compound  symmetry  theory  result  lab value
LaHfAu2Ga2  #38  r²SCAN  unit-cell edge length a 7.283 angstrom; lattice parameter b 4.455 angstrom; c-axis length 7.717 angstrom  -
Pt7Cu  Fm-3m  GGA-PBEsol  unit-cell edge length a 7.762 angstrom  a = 7.789 Å (diffraction)